{"compound": "HfZrTiN3(010) surface", "space_group": "Imm2, #44", "system": "4.5 Å film", "method": "r2SCAN", "calculated band gap [eV]": 0.00}
{"compound": "MgAlPO5", "space_group": "P21/c, #14", "method": "RPBE", "calculated band gap [eV]": 5.37}
{"compound": "3R-WS2", "space_group": "R3m", "system": "sheet, 1 layer", "method": "rev-vdW-DF2", "calculated band gap [eV]": 1.93, "expt.": "WS2 (R3m): optical gap = 2.0 eV (nanostructure, 1 layer, 295 K, photoluminescence)"}
{"compound": "ordered Hf0.5Zr3.5C3N", "space_group": "C2/m, #12", "method": "r2SCAN", "calculated band gap [eV]": 0.00}